DFT results

With r2SCAN, we obtain for ordered Hf₀.₅Ti₀.₅Si (#11) a density of states within about 0.2 eV of the Fermi level of 0.234 states/eV per atom.

Calculations on Al₅W (#182) with r2SCAN yield an elastic constant C33 of 316.0 GPa and an elastic constant C44 of 119.5 GPa.

With PBE+D3(BJ), we obtain for Sn2Pt2S7Se (P3m1) (-0.75% biaxial strain in the (0001) plane) a hole mass (harmonic mean over directions) of 1.563 m_e, an energy relative to the unstrained cell of 1.277 meV/atom and a mean in-plane stress, positive in tension of -1.337 GPa.

Calculations on Ni₆PtCoSi₄ (#6) (+0.8% uniaxial strain parallel to [010]) with PBE yield a density of states within about 0.4 eV of the Fermi level of 0.449 states/eV per atom, an energy relative to the unstrained cell of 0.443 meV/atom and a uniaxial stress, positive in tension of 1.474 GPa.

Calculations on MoReS₂Te₂ (#156) (+0.8% equibiaxial strain in (0001)) with PBE+D3(BJ) yield a lattice constant a of 3.302 Å, a lattice constant c of 12.77 Å, a density of 8.284 g/cm³, a mean distance to the nearest neighbour of 2.506 Å, a shortest distance from S to its first shell of neighbours of 2.366 Å and a longest distance from S to its first shell of neighbours of 2.414 Å.

Calculations on MgGePBi (#160) with revPBE yield a mean Fermi velocity of 7.145 10⁵ m/s.

With PBE, we obtain for ordered NbP₀.₅As₀.₅ (#187) a density of states within about 0.2 eV of the Fermi level of 0.416 states/eV per atom and a mean Fermi velocity of 3.007 10⁵ m/s.

Calculations on ordered In₀.₅Al₀.₅As₀.₅Sb₀.₅ (#160) (under 2 GPa pressure) with PBE yield a volume of 28.6 Å³ per atom.

With B3LYP, we obtain for CuSbS₂ (copper antimony disulphide) (#62) a calculated band gap of 1.99 eV. Experiment gives it an optical gap of 1.4 eV (taken as an indirect edge, at an unstated temperature, by diffuse reflectance, on a powder).

Calculations on Al₂Ga₃YN₆ (#156) with r2SCAN yield a formation energy of -1.02 eV per atom.

Calculations on LiNi2Sn (Fm-3m) (on the lattice of MnNi2Sn) with PBE yield a calculated band gap of 0.00 eV.

Calculations on BaFe2HfO6 (P4/mmm) with SCAN yield a density of states within about 0.2 eV of the Fermi level of 0.438 states/eV per atom and a spin polarisation near the Fermi level of -61.97 %.

With PBE, we obtain for Nb₂RuCN₂ (#12) (under 8 GPa pressure) a lattice constant a of 17.43 Å, a lattice constant b of 3.131 Å, a lattice constant c of 5.276 Å, a density of 8.195 g/cm³, a mean distance to the nearest neighbour of 2.043 Å and a mean distance from the Ru site to its 6 nearest neighbours of 2.264 Å.

Calculations on AgFeZr2F11 (C2/m) with r2SCAN yield a largest spin moment on one atom of 3.740 μB.

Calculations on ordered Sn₀.₅Ge₀.₅ (#51) (+0.75% shear, axes [100] and [010]) with PBE yield a lowest optical phonon at the zone centre (negative if imaginary) of 48.64 cm⁻¹.

With PBE0, we obtain for InGaAs2 (Aem2) (-1.5% uniaxial strain along [001]) a calculated band gap of 1.44 eV. In the lab, Ga0.5In0.5As (alloy, F-43m) shows a band gap of 0.72 eV (polycrystal, 300 K, direct, n = 5e16 to 2.5e18 cm-3, photoconductivity).

Calculations on InAl₅AsSb₅ (#8) with PET-OMAD-S (machine-learned potential) (remark: without LO-TO splitting) yield a highest zone-center phonon of 338 cm⁻¹.

With PET-OMAD-S (machine-learned potential), we obtain for ScGa₃In₂N₆ (#156) a volume of 13.2 Å³ per atom.

Calculations on Co4TiZrSi4 (C2/m) with PBEsol yield a density of 6.313 g/cm³, a mean distance to the nearest neighbour of 2.321 Å, a lattice constant a of 10.24 Å, a lattice constant b of 3.662 Å, a lattice constant c of 7.309 Å and a β of the conventional cell of 110.8 °.

With HSE06@PBE, we obtain for Li3GaN2 (I41/amd) a calculated smallest direct gap of 2.701 eV. When Li3GaN2 (Li3AlN2 type, Ia-3) is measured, the optical gap is 4.15 eV (298 K, optical absorbance and photoacoustic).

With PBEsol, we obtain for Y₂AsPSe₈ (#119) a calculated band gap of 0.00 eV.

With PBEsol, we obtain for AlAg₂Pt₂As (#99) (biaxially strained by +1% in the (100) plane, cell otherwise fixed) a density of states within about 0.2 eV of the Fermi level of 0.556 states/eV per atom, an energy relative to the unstrained cell of 2.802 meV/atom and a mean in-plane stress, positive in tension of 2.623 GPa.

With vdW-DF, we obtain for ScB₃N₄ (#187) a density of states within about 0.2 eV of the Fermi level of 0.157 states/eV per atom.

With PBEsol, we obtain for GeO₂ (germanium(IV) oxide) (#205) (lattice parameters set to RuO₂ values) a Poisson's ratio (Hill average) of 0.231, a longitudinal speed of sound in a polycrystal of 7.412 km/s, a transverse speed of sound in a polycrystal of 4.385 km/s and an elastic Debye temperature of 687.4 K. When unstrained GeO2 (amorphous) is measured, the Poisson's ratio is 0.21 and the Debye temperature is 309 K (low-temperature limit). When unstrained GeO2 (rutile, P42/mnm) is measured, the longitudinal speed of sound is 8.56 km/s (298 K) and the transverse speed of sound is 4.902 km/s (293 K, Hill average of single-crystal elastic constants, ultrasonic pulse).